Calculations on cubic AuCd3 (Pm-3m) with PET-OMat-S (machine-learned potential) yield a bulk modulus K of 60 GPa.
With PET-OMAD-S (machine-learned potential), we obtain for hcp Al a bulk modulus K of 78 GPa. In experiments on Al (Fm-3m), the bulk modulus is 76 GPa (polycrystal, average value).
Calculations on cubic PbHfO3 with DFT (PBE) yield a bulk modulus K of 165 GPa. In experiments on PbHfO3 (orthorhombic perovskite, Pbam), the bulk modulus is 142 GPa.
Calculations on hexagonal WPb2 (P6222) with DFT (PBE) yield a bulk modulus K of 92 GPa.
With DFT (r2SCAN), we obtain for ε-ZrH2 (I4/mmm) a bulk modulus K of 139 GPa. When ZrH2 (I4/mmm) is measured, the bulk modulus is 125 GPa.
Calculations on tetragonal Ba2HfO4 (I4/mmm) (at 4 GPa) with PET-OMAD-S (machine-learned potential) yield a bulk modulus K of 135 GPa.
Calculations on cubic LiCdBi (F-43m) with DFT (PBEsol) yield a bulk modulus K of 38 GPa.
With MACE-MPA-0 (machine-learned potential), we obtain for rhombohedral Co4ZnGe3 (R3) a bulk modulus K of 165 GPa.
With MACE-MPA-0+D3(BJ) (machine-learned potential), we obtain for MgZnSn2O6 (Cm) a bulk modulus K of 97 GPa.
Calculations on trigonal Zr5TiN6 (P-3m1) with SevenNet-l3i5 (machine-learned potential) yield a bulk modulus K of 247 GPa.
Calculations on fcc Mg with optB88-vdW yield a bulk modulus K of 37 GPa. Measurements on Mg (P63/mmc) find a bulk modulus of 35.4 GPa (300 K).
Calculations on hexagonal ordered Ge1.5Si0.5C (P63/mmc) with DFT (PBEsol) yield a bulk modulus K of 104 GPa.
Calculations on hexagonal WN (P-6m2) (on the lattice of WC) with PET-OMat-S (machine-learned potential) yield a bulk modulus K of 332 GPa. When unstrained WN (P-6m2) is measured, the bulk modulus is 383 GPa.
Calculations on hexagonal InAlO3 (P63/mmc) (on the lattice of InGaO3) with PET-MAD-S 1.6 (machine-learned potential) yield a bulk modulus K of 161 GPa.
Calculations on PdPtCo2O4 (C2/m) with PET-OMat-S (machine-learned potential) yield a bulk modulus K of 188 GPa.
Calculations on Ag (Fm-3m) with revPBE yield a bulk modulus K of 82 GPa. Measurements on it find a bulk modulus of 103.6 GPa (fcc, 298 K).
Calculations on wurtzite MgO (P63mc) with DFT (PBEsol) yield a bulk modulus K of 114 GPa. As measured, MgO (periclase, Fm-3m) has a bulk modulus of 162.8 GPa (298 K, adiabatic, Voigt-Reuss-Hill average).
With DFT (PBE), we obtain for Pt a bulk modulus K of 251 GPa. In the lab, it shows a bulk modulus of 278.3 GPa (fcc).
Calculations on hexagonal ordered GaTe0.5Se0.5 (P-6m2) with PBE+D3(BJ) yield a bulk modulus K of 29 GPa.
With DFT (PBE), we obtain for cubic TiNb (Pm-3m) a bulk modulus K of 136 GPa.
Calculations on orthorhombic CsPbClI2 (Pmmm) with PET-OMAD-S (machine-learned potential) yield a bulk modulus K of 17 GPa.
Calculations on monoclinic MnPtGeSi (P21) with PET-OMat-S (machine-learned potential) yield a bulk modulus K of 125 GPa.
Calculations on monoclinic WTi3Si2Ge2 (Pm) with PET-OMat-S (machine-learned potential) yield a bulk modulus K of 145 GPa.
With GFN1-xTB (tight binding), we obtain for monoclinic TiRu3O8 (C2/m) a bulk modulus K of 157 GPa.